DFT results

Q: What does r2SCAN give for TlAgCd2Se4 (space group I-4, no. 82)?
A: The volume per atom is 29 Å3/atom.

Q: What does r2SCAN give for Ac2SnO (space group Cmcm, no. 63)?
A: The volume per atom is 31 Å3/atom.

Task: estimate the r2SCAN result for TiAuAl2 (space group P4/mmm, no. 123).
Answer: volume per atom 16 Å3/atom

Task: estimate the r2SCAN result for NaTi2Ta4Bi2 (space group I4/mmm).
Answer: volume per atom 21 Å3/atom

Task: estimate the r2SCAN result for ScMnP (space group P-62m, no. 189).
Answer: volume per atom 15 Å3/atom

Q: What does r2SCAN give for Bi3CrGeVO12 (space group P21/m, no. 11)?
A: The volume per atom is 15 Å3/atom.

Task: estimate the PBEsol result for Ba2Sr2La12Ni16Sn29Sb3 (space group Cmm2, no. 35).
Answer: volume per atom 23 Å3/atom

Q: What does r2SCAN give for V2Re (space group I4/mmm)?
A: The volume per atom is 14 Å3/atom.

Task: estimate the r2SCAN result for Ho5Zr3Ir2Al2 (space group F-43m, no. 216).
Answer: volume per atom 23 Å3/atom

Task: estimate the r²SCAN+rVV10 result for K2TiO3 (space group Cmcm).
Answer: volume per atom 16 Å3/atom

Q: What does r2SCAN give for Ti2MnFe3Ge2 (space group P-4m2, no. 115)?
A: The volume per atom is 12 Å3/atom.

Task: estimate the r2SCAN result for LuAg3Sc2S6 (space group P31m).
Answer: volume per atom 21 Å3/atom

Q: What does PBEsol give for FeNb2O3 (space group P4/mmm)?
A: The volume per atom is 12 Å3/atom.

Task: estimate the r²SCAN+rVV10 result for AgPt2IrSe6 (space group P-31m, no. 162).
Answer: volume per atom 22 Å3/atom

Q: What does r2SCAN give for NaGaSe2 (space group I4/mcm)?
A: The volume per atom is 23 Å3/atom.

Q: What does r²SCAN+rVV10 give for rock-salt SnTe (space group Fm-3m)?
A: The volume per atom is 32 Å3/atom.
In experiments on it, the volume is 31.45 Å³/atom (diffraction).

Q: What does r2SCAN give for CeThO4 (space group P-3m1, no. 164)?
A: The volume per atom is 14 Å3/atom.

Task: estimate the r2SCAN result for Sc4Hf6RuC8 (space group P2/m, no. 10).
Answer: volume per atom 14 Å3/atom

Q: What does HSE06 give for Sc2(CO3)3 (space group R-3c, no. 167)?
A: The volume per atom is 14 Å3/atom.

Task: estimate the r2SCAN result for Tl2Ir2O7 (space group Fd-3m, no. 227).
Answer: volume per atom 12 Å3/atom

Q: What does r2SCAN give for Pr2Co3Ge5 (space group Ibam)?
A: The volume per atom is 17 Å3/atom.

Task: estimate the PBEsol result for La3NTe (space group Pnma, no. 62).
Answer: volume per atom 26 Å3/atom

Task: estimate the r2SCAN result for GdY2Sc3O6(O2)3 (space group P1, no. 1).
Answer: volume per atom 12 Å3/atom

Task: estimate the r2SCAN result for Zr2Ti3N6 (space group Cmmm, no. 65).
Answer: volume per atom 11 Å3/atom

Q: What does HSE06 give for InAlTe2 (space group P63mc, no. 186)?
A: The volume per atom is 36 Å3/atom.

Q: What does r2SCAN give for LaNd2Ir (space group Pnma, no. 62)?
A: The volume per atom is 31 Å3/atom.

Q: What does r²SCAN+rVV10 give for Li12HgCd5S12 (space group Cmm2, no. 35)?
A: The volume per atom is 19 Å3/atom.

Task: estimate the r2SCAN result for ZnGeO3 (space group C2/c, no. 15).
Answer: volume per atom 11 Å3/atom

Task: estimate the r2SCAN result for Hf2InN (space group P63/mmc, no. 194).
Answer: volume per atom 17 Å3/atom

Q: What does r2SCAN give for ErPdSb (space group F-43m)?
A: The volume per atom is 23 Å3/atom.

Task: estimate the r2SCAN result for Na2ZnO2 (space group P21/c, no. 14).
Answer: volume per atom 13 Å3/atom

Q: What does r2SCAN give for NbV3O10 (space group Pmn21, no. 31)?
A: The volume per atom is 14 Å3/atom.